At the HSE level, As2 Hg1 S4 (C2/m) shows a volume per atom of 24 Å³/atom.
According to r²SCAN, KAuC2 (P42/mmc) has a volume per atom of 25 Å³/atom.
According to LDA, Cd3 K6 O1 (C2/m) has a volume per atom of 34 Å³/atom.
According to HSE06+D3, S (C2221) has a volume per atom of 28 Å³/atom. Experimentally, S (Fddd) has a volume of 25.76 Å³/atom (298 K, diffraction).